According to r²SCAN+rVV10, tetragonal Cd₄MgSe₅ (I4̄) has a heat of formation of -0.9 eV per atom.
According to r²SCAN+rVV10, Ag3Sn5P6 (I-43m) has a heat of formation of 0.0 eV per atom.
At the r2SCAN level, NaCu2AsS4 (Pmn21) shows a heat of formation of -0.5 eV per atom.
At the r2SCAN level, tetragonal Ag₂In₈Rh₇ (I4/mmm) shows a heat of formation of -0.4 eV per atom.
According to r2SCAN, 4H-ZnS (P63mc) has a heat of formation of -1.0 eV per atom. Experimentally, ZnS (F-43m) has a formation enthalpy of -206 kJ/mol (298 K, thermochemical tables).
At the r²SCAN+D4 level, AgI (P3221) shows a heat of formation of -0.3 eV per atom. In experiments on AgI (phase not stated), the formation enthalpy is -62 kJ/mol, or -0.321 eV/atom (298 K).
According to HSE06, Li3Nb3MoRu4Ge4 (R3m) has a heat of formation of -0.5 eV per atom.
According to HSE06, cubic S₄Sc₂Sn (Fd3̄m) has a heat of formation of -1.6 eV per atom.
According to r2SCAN, cubic BIr₆Zn₂ (Fm3̄m) has a heat of formation of -0.1 eV per atom.
At the r2SCAN level, orthorhombic O₂TiW (Pmn2₁) shows a heat of formation of -2.3 eV per atom.
At the r²SCAN+rVV10 level, orthorhombic Ba₆Bi₃F₈Sr (Pbam) shows a heat of formation of -3.2 eV per atom.
At the r²SCAN+rVV10 level, Sc3Sb2S (P-3m1) shows a heat of formation of -1.4 eV per atom.
At the r²SCAN+rVV10 level, orthorhombic K₂NaS₃SbSe (Pnma) shows a heat of formation of -1.0 eV per atom.
According to r2SCAN, tetragonal La₂MnPbS₅ (I4/mcm) has a heat of formation of -1.7 eV per atom.
At the r²SCAN+rVV10 level, cubic In₂LiS₄ (Fd3̄m) shows a heat of formation of -0.8 eV per atom.
According to r2SCAN, tetragonal Al₉Ni (P4/mmm) has a heat of formation of -0.1 eV per atom.
At the r2SCAN level, Sc17Ti18N36 (C2/m) shows a heat of formation of -2.0 eV per atom.
At the r2SCAN level, Mg5ZnSb2As2 (P3m1) shows a heat of formation of -0.5 eV per atom.
According to r2SCAN, tetragonal LaN₄NbSr₂ (P4̄2₁c) has a heat of formation of -1.1 eV per atom.
According to r2SCAN, monoclinic AgB₂K₂LaO₆ (P2₁/c) has a heat of formation of -2.4 eV per atom.
According to LDA, hexagonal In₃IrRh₂Zr₃ (P6̄) has a heat of formation of -0.7 eV per atom.
According to r2SCAN, InTi3N2 (P63/mmc) has a heat of formation of -1.5 eV per atom.
According to r²SCAN+rVV10, orthorhombic Al₂As₂SeZn (Cmc2₁) has a heat of formation of -0.7 eV per atom.
At the r2SCAN level, orthorhombic HfO₁₁Ta₂Zr₂ (Pnna) shows a heat of formation of -3.4 eV per atom.
According to r2SCAN, rhombohedral InMoS₂ (R3m) has a heat of formation of -0.7 eV per atom.
According to r2SCAN, orthorhombic B₃Fe₂W (Cmcm) has a heat of formation of -0.3 eV per atom.
According to r2SCAN, rhombohedral B₂C₂Ti₂W (R3̄m) has a heat of formation of -0.7 eV per atom.
According to r²SCAN+rVV10, monoclinic CsGeHgKTe₄ (C2/c) has a heat of formation of -0.6 eV per atom.
According to r2SCAN, monoclinic B₃BeMn (P2₁/m) has a heat of formation of -0.1 eV per atom.
At the r2SCAN level, Y4SbTe3 (Pm-3m) shows a heat of formation of -1.5 eV per atom.
According to r2SCAN, tetragonal AcLaO₁₀Tc₂ (P4̄m2) has a heat of formation of -2.3 eV per atom.
At the r2SCAN level, tetragonal OV₂ (P4₂/mnm) (nonmagnetic calculation) shows a heat of formation of -1.3 eV per atom. Experimentally, OV2 (monoclinic) has a formation enthalpy of -458 kJ/mol (298 K).